DFT results

GGA-PBE run on Nb2PSbS2 (Cm) finished: mean distance from Nb to its 5 nearest neighbours = 2.527 Å
GGA-PBEsol run on monoclinic ordered CdS0.5Te0.25Se0.25 (Pm), 1:1 superlattice finished: density = 5.368 g/cm³, mean distance to the nearest neighbour = 2.575 Å, lattice constant a = 7.011 Å, lattice constant b = 4.287 Å, lattice constant c = 7.413 Å, β of the conventional cell = 90.02 °
HSE06+D3(BJ) run on SnS2, sheet, two layers, turned 180°, S over S finished: theoretical smallest direct gap = 2.597 eV
GGA-PBEsol run on monoclinic Pd2CoNiSi4 (P21/m), 2:2 superlattice finished: mean distance from Ni to its 10 nearest neighbours = 2.573 Å, mean distance from Co to its 10 nearest neighbours = 2.551 Å
GGA-PBEsol run on hexagonal V4C2AsP (P-6m2), 1:1 superlattice finished: density of states within about 0.4 eV of the Fermi level = 0.515 states/eV per atom
r²SCAN run on TaVCN (P3m1) finished: density of states within about 0.4 eV of the Fermi level = 0.589 states/eV per atom
AM05 run on CuPt-ordered In2AsSb (R3m) finished: energy of formation = -0.15 eV/atom
GGA-PBEsol run on monoclinic ordered CdMg0.5Zn0.5AsI (Pm), 1:1 superlattice finished: mean distance from Zn to its nearest neighbour = 2.337 Å, mean distance from Mg to its nearest neighbour = 2.510 Å
GGA-PBEsol run on trigonal NbWAl10 (P321), 2:2 superlattice finished: volume = 15.6 Å³/atom
r2SCAN+rVV10 run on monoclinic ordered Sn0.5Ge0.5S0.25Se0.25Te0.5 (Pm), 4:4 superlattice (remark: doubtful) finished: mean electron mass = 0.26 m_e
RPBE run on monoclinic FeCoSb2PS (Pm), 1:1 superlattice finished: density of states within about 0.4 eV of the Fermi level = 0.392 states/eV per atom, spin polarisation near the Fermi level = -21.29 %, largest spin moment on one atom = 0.813 μB
GGA-PBE run on tetragonal CsNaS (P4/nmm) finished: volume = 31.1 Å³/atom; vs experimental value: volume 30.43 Å³/atom (diffraction)
DFT-LDA run on monoclinic ordered KBr0.25Cl0.25I0.5 (Cm), 1:1 superlattice finished: energy of formation = -1.91 eV/atom
optB86b-vdW run on WSeTe, 2D form, bilayer, 180° twist, Te above a hollow site finished: theoretical band gap = 0.90 eV
CHGNet 0.3.0 (machine-learned potential) run on NaCl-type BaSe finished: volume = 36.8 Å³/atom; vs experimental value: volume 35.94 Å³/atom (diffraction)
GGA-PBE run on wurtzite InP finished: lattice constant a = 4.206 Å, lattice constant c = 6.901 Å, density = 4.578 g/cm³, mean distance to the nearest neighbour = 2.578 Å, mean distance from In to its 4 nearest neighbours = 2.580 Å; vs experimental value: InP (F-43m): density 4.78 g/cm³ (single crystal, 298 K); InP (P63mc): a = 4.142, c = 6.801 Å (nanostructure, X-ray diffraction)
GGA-PBE run on CsCl-type LiMg finished: bulk modulus = 26 GPa
GGA-PBE run on WTe2, sheet, two layers, turned 180°, Te over W finished: electron affinity = 3.58 eV
GLLB-SC run on MoTe2, sheet, two layers, turned 180°, Te over Te finished: theoretical band gap = 1.55 eV
HSE run on cubic ordered Si0.5Ge0.5O2 (F-43m), 1:1 superlattice finished: theoretical band gap = 6.42 eV
GGA-PBEsol run on ZrTiO4 (P21212) finished: density = 4.985 g/cm³, mean distance to the nearest neighbour = 1.955 Å, lattice constant a = 4.729 Å, lattice constant b = 5.081 Å, lattice constant c = 5.631 Å, mean distance from Zr to its 6 nearest neighbours = 2.092 Å; vs experimental value: ZrTiO4 (orthorhombic, Pbcn): density 5.15 g/cm³ (theoretical density from unit cell)
GGA-PBEsol run on D019 Ti3Al finished: density of states within about 0.4 eV of the Fermi level = 0.991 states/eV per atom
GGA-PBE run on Nb4AlGaC2 (P-6m2), 1 + 1 superlattice finished: density = 7.011 g/cm³, mean distance to the nearest neighbour = 2.352 Å, lattice constant a = 3.126 Å, lattice constant c = 13.78 Å, mean distance from Ga to its 12 nearest neighbours = 2.983 Å, mean distance from Al to its 12 nearest neighbours = 3.002 Å
SevenNet-l3i5 (machine-learned potential) run on Na6ZnAl2 (C2/m) finished: bulk modulus = 18 GPa